{"compound": "NaNCS", "space_group": "R3m", "method": "GW (G0W0 from PBE)", "calculated band gap E_g [eV]": 6.48}
{"compound": "AlB2-type VB₂", "system": "pressure: 5 GPa", "method": "LDA", "average volume per atom [Å³ per atom]": 7.4, "experimental value": "VB2 (P6/mmm) at ambient pressure: volume 7.82 Å³/atom (diffraction)"}
{"compound": "zinc blende InP", "space_group": "F4̄3m, #216", "system": "under biaxial strain of +1.5% in the (001) plane, other dimensions fixed", "method": "vdW-DF-C09", "remark": "doubtful: the gap is so narrow that the bands may be inverted", "hole conductivity effective mass (directional harmonic mean) [m₀]": 0.065, "experimental value": "unstrained InP (F-43m): hole mass 0.6 m_e (300 K)"}
{"compound": "NaSbF₆", "space_group": "Fm3̄m, #225", "system": "pressure: 10 GPa", "method": "PBE", "average volume per atom [Å³ per atom]": 15.7, "experimental value": "NaSbF6 (Fm-3m) at ambient pressure: volume 17.13 Å³/atom (diffraction)"}
{"compound": "CaMg₂Sb₂", "space_group": "P3̄m1, #164", "method": "PBEsol", "lattice parameter a [Å]": 4.643, "unit-cell parameter c [Å]": 7.464, "mass density [g/cm^3]": 3.959, "nearest-neighbor distance averaged over all atoms [Å]": 2.920, "experimental value": "a = 4.649, c = 7.561 Å (polycrystal, powder X-ray diffraction), density 3.95 g/cm³ (Al2CaSi2 type, direct density measurement)"}
{"compound": "B2 CoAl", "space_group": "Pm-3m", "method": "BLYP", "average volume per atom [Å³ per atom]": 11.9}
{"compound": "antiperovskite Ca3PbO", "space_group": "Pm-3m", "method": "HSE06", "calculated E_g^dir [eV]": 0.392}
{"compound": "PdS", "space_group": "P63/mmc", "method": "r2SCAN", "DOS near E_F (about ±0.2 eV) [states/eV per atom]": 0.470, "avg. Fermi velocity v_F [10⁵ m/s]": 4.353, "ħω_p (directional average) [eV]": 4.590, "intraband plasma frequency ω_p (E ∥ ab) [eV]": 3.744, "intraband plasma frequency ω_p (E ∥ c) [eV]": 5.931, "ρ × λ (directional average) [10⁻¹⁶ Ω m²]": 13.97}
{"compound": "ordered Ga₀.₅In₀.₅N", "space_group": "R3m, #160", "method": "PBEsol", "mass density [g/cm^3]": 6.582, "nearest-neighbor distance averaged over all atoms [Å]": 1.992, "lattice parameter a [Å]": 3.350, "unit-cell parameter c [Å]": 16.55, "mean bond length between the In site and its 4 nearest neighbours [Å]": 2.122}
{"compound": "CoCuAl₂", "space_group": "Fm3̄m, #225", "method": "PET-OMat-S (machine-learned potential)", "average volume per atom [Å³ per atom]": 12.4}
{"compound": "NiAs-type SnCu", "space_group": "P63/mmc", "system": "at 4 GPa", "method": "r2SCAN", "remark": "without LO-TO splitting", "top zone-centre optical mode [cm⁻¹]": 253}
{"compound": "anduoite (RuAs₂)", "system": "pressure: 4 GPa", "method": "PET-OMat-S+D3(BJ) (machine-learned potential)", "mean κ_lat (T = 300 K) [W/(m·K)]": 39.84, "κ_l,avg (300 K, no isotope scattering) [W/(m·K)]": 42.25, "experimental value": "RuAs2 (Pnnm) at ambient pressure: thermal conductivity 16 W/(m K) (polycrystal, 295 K, laser flash)"}
{"compound": "rock salt SrTe", "method": "PBEsol", "effective mass of electrons [m₀]": 0.33}
{"compound": "Mg₂ZnO₃", "space_group": "I4/mmm, #139", "method": "PBE+D3(BJ)", "hole conductivity effective mass (directional harmonic mean) [m₀]": 0.848}
{"compound": "ordered Sc₀.₅In₀.₅N", "space_group": "P4̄m2, #115", "system": "biaxially strained by +0.5% in the (001) plane", "method": "PBEsol", "bulk modulus [GPa]": 139}
{"compound": "Nb₃Sb", "space_group": "Pm3̄n, #223", "method": "PBEsol", "remark": "without LO-TO splitting", "top zone-centre optical mode [cm⁻¹]": 250, "experimental value": "highest zone-centre phonon 257 cm⁻¹ (single crystal, 283 K, Raman scattering)"}
{"compound": "Ga₂NP", "space_group": "R3m, #160", "method": "PBEsol", "ΔE_f [eV per atom]": -0.24}
{"compound": "In2AlAs3", "space_group": "P-3m1", "method": "LDA", "bulk modulus [GPa]": 81}
{"compound": "VGeSi", "space_group": "I4mm, #107", "system": "in the unit cell of WGeSi", "method": "revPBE", "DOS near E_F (about ±0.2 eV) [states/eV per atom]": 0.443, "avg. Fermi velocity v_F [10⁵ m/s]": 4.795}
{"compound": "TiRuAgGa", "space_group": "I4̄m2, #119", "system": "in the unit cell of TiRuAgAl", "method": "PET-MAD-S 1.6 (machine-learned potential)", "bulk modulus [GPa]": 160}
{"compound": "ZrMoC", "space_group": "I41md", "system": "on the lattice of TiMoC", "method": "PBEsol", "nearest-neighbor distance averaged over all atoms [Å]": 2.040, "mean bond length between the Zr site and its 3 nearest neighbours [Å]": 2.135}
{"compound": "AlB2-type TiB₂", "space_group": "P6/mmm, #191", "system": "biaxially strained by -1% in the (0001) plane", "method": "r2SCAN", "average volume per atom [Å³ per atom]": 8.4, "experimental value": "unstrained TiB2 (P6/mmm): volume 8.59 Å³/atom (diffraction)"}
{"compound": "PtBiSe", "space_group": "P213", "method": "rSCAN", "DOS near E_F (about ±0.4 eV) [states/eV per atom]": 0.412}
{"compound": "Ge3Si", "space_group": "P3m1", "system": "-4.5% biaxial strain in the (0001) plane", "method": "r2SCAN", "lattice parameter a [Å]": 3.771, "unit-cell parameter c [Å]": 6.611, "mass density [g/cm^3]": 5.018, "nearest-neighbor distance averaged over all atoms [Å]": 2.351, "shortest bond length from Ge to its first coordination sphere [Å]": 2.338, "longest center-to-vertex distance in the Ge coordination polyhedron [Å]": 2.443}